| Formula | Symmetry | Case | Method | Remark | Result | experiment |
|---|---|---|---|---|---|---|
| beta′-TaRu | - | uniaxial [001] strain of -0.75% | PBEsol+DMFT | - | largest persistent d-electron local moment in the paramagnet 0.120 Bohr magnetons; largest instantaneous d-shell magnetic moment 1.502 Bohr magnetons; effective mass enhancement 1.081 | - |
| rhombohedral Y2Zr2Rh3 | R-3m, no. 166 | biaxially strained by -1% in the (0001) plane | r2SCAN meta-GGA | - | V/N 21.3 Å³ per atom | - |
| NaBaAgHfS4 | P-42c | - | LAK | - | computed smallest direct gap 2.294 eV | - |
| orthorhombic Mg2BeS2Te | Cmc21, no. 36 | - | HSE06 hybrid DFT | - | V/N 22.5 Å³ per atom | - |
| rhombohedral CB4Cl6O | R3m, no. 160 | - | HSE06+D3 | - | computed bandgap energy 5.41 eV | - |
| monoclinic La4Zn4InSn3 | Pm, no. 6 | - | HSE06 hybrid DFT | - | electronic density of states near the Fermi level (within about 0.4 eV) 0.460 states/eV per atom | - |
| Mo7Ni | Im-3m | - | HSE06 hybrid DFT | - | V/N 14.9 Å³ per atom | - |
| antifluorite rubidium oxide | - | at 1 GPa | optB88-vdW | - | V/N 25.1 Å³ per atom | Rb2O (Fm-3m) at ambient pressure: volume 25.52 Å³/atom (diffraction) |
| orthorhombic NbWRuCo5 | Pmm2, no. 25 | - | DFT-LDA | doubtful: it includes the strain energy of another functional's geometry | formation energy per atom -0.17 eV/atom | - |
| Ba3SiI2 | Immm | - | HSE06 hybrid DFT | doubtful: it includes the strain energy of another functional's geometry | formation energy per atom -1.29 eV/atom | - |
| tetragonal In5GaSe8 | I-4, no. 82 | lattice fixed to that of In5GaS8 | r2SCAN meta-GGA | - | electronic density of states near the Fermi level (within about 0.4 eV) 0.195 states/eV per atom | - |
| tetragonal Li5PO | P4/mmm, no. 123 | - | GGA-PBEsol | without LO-TO splitting | maximum zone-center phonon frequency (no LO-TO splitting) 588 1/cm | - |
| SrFe2Se6 | P-31m | - | r2SCAN meta-GGA | doubtful | V/N 25.1 Å³ per atom | - |
| hexagonal NiZn2Al | P63/mmc, no. 194 | - | PET-OMat-S (machine-learned potential) | - | elastic stiffness constant C44 45.04 GPa; Poisson's ratio (Voigt–Reuss–Hill average) 0.276; polycrystalline longitudinal sound velocity 5.346 km s⁻¹; transverse acoustic velocity v_T in polycrystalline form 2.974 km s⁻¹; Debye temperature from elastic wave velocities 408.7 K | - |
| monoclinic Cd4Cu2S5O | C2/m, no. 12 | at 10 GPa | r2SCAN meta-GGA | - | electronic density of states near the Fermi level (within about 0.4 eV) 0.184 states/eV per atom | - |
| rhombohedral MgTiCl6 | R-3, no. 148 | - | GGA-PBEsol | - | V/N 21.9 Å³ per atom | - |
| orthorhombic lead(II) oxide (PbO) | Pnma, no. 62 | - | rev-vdW-DF2 | doubtful: the cell is unstable against strain in DFT | incompressibility 25 GPa | PbO (massicot, Pbcm): bulk modulus 22.7 GPa (single crystal, isothermal, single-crystal XRD compression) |
| trigonal CuAuNiSn2 | P3m1, no. 156 | - | HSE06 hybrid DFT | - | electronic density of states near the Fermi level (within about 0.2 eV) 0.235 states/eV per atom | - |
| 4H-silver | - | uniaxial [0001] strain of -3% | MACE-MPA-0 (machine-learned potential) | - | strain energy 5.802 meV atom⁻¹; uniaxial stress (tension positive) -3.434 GPa | - |
| rhombohedral In2Al5As4Sb3 | R3m, no. 160 | uniaxial [0001] strain of -0.75% | r2SCAN meta-GGA | - | average transverse strain 0.167 % | - |
| tetragonal MgZnSiAl2 | I4mm, no. 107 | lattice fixed to that of MgZnGaAl2 | GGA-PBEsol | - | electronic density of states near the Fermi level (within about 0.2 eV) 0.434 states/eV per atom | - |
| trigonal Hf6CN2 | P-31m, no. 162 | biaxially strained by -1.5% in the (10-10) plane | HSE06 hybrid DFT | - | electronic density of states near the Fermi level (within about 0.2 eV) 0.593 states/eV per atom; strain energy 9.479 meV atom⁻¹; mean in-plane normal stress in the tension-positive convention -6.525 GPa | - |
| GaB3N2P2 | - | two-dimensional crystal, uniaxial strain of -2% in the sheet plane, transverse to the shortest primitive vector | HSE06 hybrid DFT | doubtful: the cell may not be fully relaxed | ionisation energy 5.85 eV | - |
| trigonal MgHfF6 | P-31c, no. 163 | - | SevenNet-0 (machine-learned potential) | without LO-TO splitting | maximum zone-center phonon frequency (no LO-TO splitting) 624 1/cm | - |
| orthorhombic V3C2 | Cmcm, no. 63 | - | r2SCAN meta-GGA | - | formation energy per atom -0.64 eV/atom | - |
| orthorhombic Y7Ni2TeSe | Imm2, no. 44 | uniaxial [001] strain of -1% | GGA-PBEsol | - | V/N 24.4 Å³ per atom | - |
| orthorhombic TaV2Ni6Cd3 | Cmmm, no. 65 | - | HISS+SOC | - | V/N 13.6 Å³ per atom | - |
| triclinic Cu2B2S3Se | P1, no. 1 | - | PET-OMAD-S (machine-learned potential) | - | incompressibility 115 GPa | - |
| monoclinic MgAgGaTe3 | Cm, no. 8 | - | GW (G₀W₀@r2SCAN) | - | computed smallest direct gap 1.274 eV | - |
| Sn4Pb | P-3m1 | - | r2SCAN meta-GGA | - | formation energy per atom 0.19 eV/atom | - |
| W5Mo3 | P4/mmm | - | HSEsol | - | incompressibility 330 GPa | - |
| Ga3AsTe3 | R3m | at 1.5 GPa | PET-OMAD-S (machine-learned potential) | - | V/N 25.1 Å³ per atom | - |